Computed values

## intermetallic PdNi (No. 187), -0.75% biaxial strain parallel to (10-10)
AM05 results
density of electronic states g(E) within roughly 0.2 eV on either side of the Fermi level: 1.915 states/eV per atom
Fermi velocity averaged over the Fermi surface: 2.054 10⁵ m/s
spin polarization ratio near the Fermi energy: -81.75 %
maximum spin magnetic moment on a single atom: 0.813 μB
strain energy per atom: 1.307 meV atom⁻¹
⟨σ_∥⟩ (tension positive): -2.274 GPa

## InGaS2 (indium gallium sulfide), 2D sheet, uniaxially strained by +0.5% along a shortest lattice vector
PBE results
a: 3.768 Å
unit-cell parameter b: 6.527 Å
nearest-neighbor distance averaged over all atoms: 2.397 Å
z_max − z_min of the atomic positions: 4.976 Å
largest Ga–ligand distance in the first coordination shell: 2.658 Å
in-plane strain perpendicular to the loading direction: -0.121 %

## IrNi3Si2 (P-3m1)
PET-OMat-S (machine-learned potential) results
C44: 59.78 GPa

## In4TeSeS2 (No. 156)
GW (G0W0 from PBE) results
calculated smallest direct gap: 0.780 eV

## TiSiN2O (No. 9)
PBE+rVV10L results
remark: doubtful
hole eff. mass (directional harmonic avg.): 2.204 m_e

## tetragonal perovskite BaTiO3, uniaxial strain ∥ [110]: +2.4%, transverse dimensions constant
PBEsol results
nearest-neighbor distance averaged over all atoms: 2.099 Å
shortest Ba–neighbor distance in the first coordination shell: 2.804 Å
largest Ba–ligand distance in the first coordination shell: 2.914 Å

## SnSi5Ge6 (No. 6), [100] axis strained uniaxially by +1.6%
HSE06@PBE results
calculated energy gap: 0.75 eV

## Ni3AgCu2Bi2 (Pmm2)
PBE results
atomic volume: 16.3 A^3/atom

## Mn2STe (P3m1)
PBE results
remark: not the ground state
atomic volume: 26.8 A^3/atom

## Heusler VMn2Al (Fm-3m)
MACE-MPA-0 (machine-learned potential) results
K_0: 178 GPa

## Nb2MoWS8 (niobium molybdenum tungsten sulfide), 2D sheet, ε_biax = +1% in plane
LDA results
density of electronic states g(E) within roughly 0.2 eV on either side of the Fermi level: 0.361 states/eV per atom

## HgSO4 (No. 216), P = 8 GPa
PBE+SOC results
hole eff. mass (directional harmonic avg.): 6.789 m_e

## H4FeO2Cl2 (No. 12), +1.5% biaxial (010) strain at constant perpendicular cell length
PBEsol results
nearest-neighbor distance averaged over all atoms: 1.368 Å
shortest Cl–neighbor distance in the first coordination shell: 2.167 Å
largest Cl–ligand distance in the first coordination shell: 2.167 Å

## HgZnSe2 (mercury zinc selenide) (No. 156), keeping the HgZnS2 lattice
PBE results
nearest-neighbor distance averaged over all atoms: 2.426 Å
average of the 4 shortest interatomic distances from the Se site: 2.485 Å

## intermetallic ReNb (No. 221), P = 4 GPa
WC results
density of electronic states g(E) within roughly 0.2 eV on either side of the Fermi level: 0.291 states/eV per atom
Fermi velocity averaged over the Fermi surface: 7.993 10⁵ m/s

## Zr3GeO8 (No. 47)
PBEsol results
remark: doubtful
hole eff. mass (directional harmonic avg.): 1.036 m_e

## WCrO6 (tungsten chromium oxide) (No. 25)
PBEsol results
formation energy per atom: -1.80 eV/atom

## intermetallic Mg2TlAl (No. 216)
PET-OMat-S (machine-learned potential) results
lowest Γ-point phonon frequency excluding acoustic modes (imaginary reported as negative): 94.84 cm^-1

## GeO2 (No. 141)
PBE results
remark: without LO-TO splitting
ω_max(Γ): 769 cm^-1
experiment: GeO2 (rutile-type, P42/mnm): highest zone-centre phonon 873 cm⁻¹ (300 K, micro-Raman spectroscopy)

## V2FeAu (P4/mmm), at 12 GPa
PBEsol results
a: 3.076 Å
c lattice constant: 5.357 Å
D_calc: 11.62 g/cm^3
nearest-neighbor distance averaged over all atoms: 2.403 Å
shortest Fe–neighbor distance in the first coordination shell: 2.448 Å
largest Fe–ligand distance in the first coordination shell: 2.679 Å

## spinel MgRh2O4 (No. 227)
PBE results
remark: doubtful
mean electronic dielectric constant ε_∞: 7.091
directionally averaged long-wavelength refractive index: 2.663

## FePb2TaO6 (iron lead tantalum oxide) (No. 225), +2% biaxial strain parallel to (111)
LDA (VWN)+U results
remark: doubtful
maximum spin magnetic moment on a single atom: 4.247 μB
experiment: unstrained FePb2TaO6 (alloy, R3m): ordered moment 3.08 μB (for Fe, 10 K, neutron powder diffraction)

## WPCl, 2D sheet, ε_biax = +1% in plane
PET-OMAD-S (machine-learned potential) results
lowest Γ-point phonon frequency excluding acoustic modes (imaginary reported as negative): 200.3 cm^-1

## Pb4SSe2Te (No. 160)
GFN1-xTB (tight binding) results
C11: 146.5 GPa
C12: 52.99 GPa
C13: 72.45 GPa
C33: 84.09 GPa
C44: 9.52 GPa

## Zn2STe (No. 115)
PET-OMAD-S (machine-learned potential) results
lowest Γ-point phonon frequency excluding acoustic modes (imaginary reported as negative): 68.06 cm^-1

## intermetallic WTaAl10 (No. 149)
PBE results
atomic volume: 15.9 A^3/atom

## rutile-type ZrO2 (P42/mnm), +2.4% biaxial strain in the (100) plane, other dimensions held
PBE results
nearest-neighbor distance averaged over all atoms: 2.151 Å
shortest O–neighbor distance in the first coordination shell: 2.151 Å
largest O–ligand distance in the first coordination shell: 2.156 Å

## MoSnTe4 (molybdenum tin telluride) (No. 156)
LDA results
remark: doubtful: it includes the strain energy of another functional's geometry
formation energy per atom: 0.02 eV/atom

## Ta3Mo2CrN6 (tantalum molybdenum chromium nitride) (No. 12), -2.25% biaxial strain parallel to (001)
PBE results
density of electronic states g(E) within roughly 0.4 eV on either side of the Fermi level: 0.368 states/eV per atom
strain energy per atom: 22.87 meV atom⁻¹
⟨σ_∥⟩ (tension positive): -16.22 GPa

## In2AlPAs2 (No. 8), P = 1.5 GPa
PBE results
calculated smallest direct gap: 0.931 eV

## wurtzite InAs
HSEsol results
calculated smallest direct gap: 0.373 eV
experiment: InAs (wurtzite, P63mc): band gap 0.44 eV (nanostructure, 300 K, polarized photocurrent spectroscopy)

## Fe (No. 229), relaxed from Fmmm
LDA results
density of electronic states g(E) within roughly 0.2 eV on either side of the Fermi level: 1.047 states/eV per atom
Fermi velocity averaged over the Fermi surface: 4.198 10⁵ m/s
spin polarization ratio near the Fermi energy: 30.97 %
Voigt–Reuss–Hill shear modulus: 115.7 GPa
VRH Young's modulus: 300.3 GPa
C11: 351.8 GPa
experiment: shear modulus 82 GPa (polycrystal, electrolytic), Young's modulus 210 GPa (welded), C11 242 GPa (bcc α)